{"formula": "rhombohedral Ta₂AlC", "sg": "R3m, No. 160", "case": "on the lattice of V2AlC", "xc": "vdW-DF3-opt2", "electronic DOS in a window of about ±0.2 eV centered on the Fermi energy [states/eV per atom]": 0.245, "⟨v_F⟩ [10⁵ m/s]": 6.907}
{"formula": "orthorhombic PdAuNiIn", "sg": "Pmmm, No. 47", "xc": "PBEsol", "lowest zone-centre optic mode frequency (negative when imaginary) [cm^-1]": 91.41, "EPC constant λ": 0.114, "mean free path of electrons at 300 K [nm]": 22.90}
{"formula": "LuSF", "sg": "P4/nmm", "measured": "LuSF (R-3m): volume 18.72 Å³/atom (diffraction)", "xc": "PET-OMat-S (machine-learned potential)", "mean atomic volume [A^3/atom]": 15.3}
{"formula": "Ba2Sn3O8", "sg": "C2/m", "case": "-0.75% biaxial strain in the (001) plane", "xc": "HISS", "mean atomic volume [A^3/atom]": 15.8}
{"formula": "Ti2CoAl3", "sg": "P4/mmm", "case": "on the lattice of Mn2CoAl3", "xc": "PBEsol", "electronic DOS in a window of about ±0.2 eV centered on the Fermi energy [states/eV per atom]": 0.717}
{"formula": "hexagonal K₂HfH₆", "sg": "P6̄2m, No. 189", "case": "+1.5% biaxial strain in the (0001) plane, other dimensions held", "xc": "HSE06+BSE", "ground-state direct-exciton binding energy [eV]": 1.081, "excitation energy of the lowest-lying bright excitonic state [eV]": 4.136, "589 nm refractive index with excitonic contributions included": 2.158}
{"formula": "tetragonal ordered Mg₀.₅Cd₀.₅S", "sg": "P4̄m2, No. 115", "xc": "LDA", "formation energy per atom [eV atom⁻¹]": -1.10}
{"formula": "trigonal Sn₂PtSe₆", "sg": "P3̄1m, No. 162", "case": "+1.5% biaxial strain in the (0001) plane, other dimensions held", "xc": "HSE06", "calculated smallest valence-to-conduction band gap at the same k-point [eV]": 1.664}
{"formula": "rhombohedral SrTaN₂", "sg": "R3̄m, No. 166", "case": "on the lattice of CaTaN2", "xc": "PBEsol", "ab-plane ρ × λ [10⁻¹⁶ Ω m²]": 9.973, "bulk resistivity × MFP, c direction [10⁻¹⁶ Ω m²]": 13.56}
{"formula": "La3CuSnSe7", "sg": "P63", "case": "-1.5% uniaxial strain along [11-20]", "xc": "r²SCAN", "strain-induced change in total energy [meV atom⁻¹]": 1.084, "axial stress under uniaxial loading (tensile positive) [GPa]": -0.886}
{"formula": "Sn2SeS3", "sg": "R-3m", "xc": "DD-r2SCANH", "calculated electronic band gap [eV]": 1.95}
{"formula": "RhPdCuAl", "sg": "F-43m", "case": "+3% biaxial strain in the (111) plane, other dimensions held", "xc": "PET-OMAD-S (machine-learned potential)", "strain-induced change in total energy [meV atom⁻¹]": 28.46, "average in-plane stress (tensile positive) [GPa]": 10.81}